Computed values

We ran GFN1-xTB (tight binding) on GeSi5 (P3m1) and found that its volume is 22 Å³ per atom. In the lab, unstrained Bi3Se4 (R-3m) shows a volume of 29.67 Å³/atom (diffraction). We ran PBE+D3(BJ) on rhombohedral Bi3Se4 (R-3m, rhombohedral) (under uniaxial strain of -0.8% in the [1-100] direction) and found that its volume is 28 Å³ per atom. When ZnSe (F-43m) is measured, the highest zone-centre phonon is 205 cm⁻¹ (zinc blende, powder, 300 K, Raman scattering). When zinc-blende ZnSe (F-43m) is calculated with DFT (LDA) (remark: without LO-TO splitting), the top optical phonon is 219 cm⁻¹. When tetragonal KLaMg2O4 (P4/mmm, tetragonal) (+3% equibiaxial strain in (001)) is calculated with PET-OMat-S (machine-learned potential), the volume is 16 Å³ per atom. We ran HSE06@PBE on monoclinic SrC2N2S2 (C2/c, monoclinic) (-2% equibiaxial strain in (001)) and found that its calculated smallest direct gap is 5.054 eV. When WMoSTe3 (P3m1) (+2% uniaxial strain along [1-100], other dimensions held) is calculated with rVV10, the energy relative to the unstrained cell is 4.022 meV/atom and the uniaxial stress, positive in tension is 2.587 GPa. When orthorhombic AuAgHg2 (Pmm2, orthorhombic) (-0.75% equibiaxial strain in (001)) is calculated with DFT-PBEsol, the density of states at the Fermi level is 0.331 states/eV per atom and the mean in-plane stress, positive in tension is -0.679 GPa. When cubic Mn6FePd (Pm-3, cubic) is calculated with DFT-r2SCAN (remark: not the ground state), the spin polarisation near the Fermi level is -64.43 % and the largest spin moment on one atom is 3.752 μB. We ran DFT (LDA) on trigonal YAl5N6 (P-3m1, trigonal) (remark: doubtful: the gap is so narrow that the bands may be crossed or inverted) and found that its calculated band gap is 0.1 eV. When Mn3Co2Ni7 (P2/m) (-1.6% biaxial strain in the (001) plane) is calculated with DFT-PBEsol, the lattice constant a is 4.873 Å, the lattice constant b is 3.411 Å, the lattice constant c is 7.857 Å, the density is 9.222 g/cm³, the mean distance to the nearest neighbour is 2.425 Å and the shortest distance from Mn to its first shell of neighbours is 2.419 Å. Experiment gives Li2IrIn (Fm-3m) a volume of 17.01 Å³/atom (diffraction). We ran PET-OMAD-S (machine-learned potential) on Li2IrIn (F-43m) and found that its volume is 15 Å³ per atom. When orthorhombic Eu2Sc2Ni7Ge2 (Pbam, orthorhombic) is calculated with PBE+U, the lattice constant a is 6.836 Å, the lattice constant b is 16.23 Å and the lattice constant c is 3.826 Å.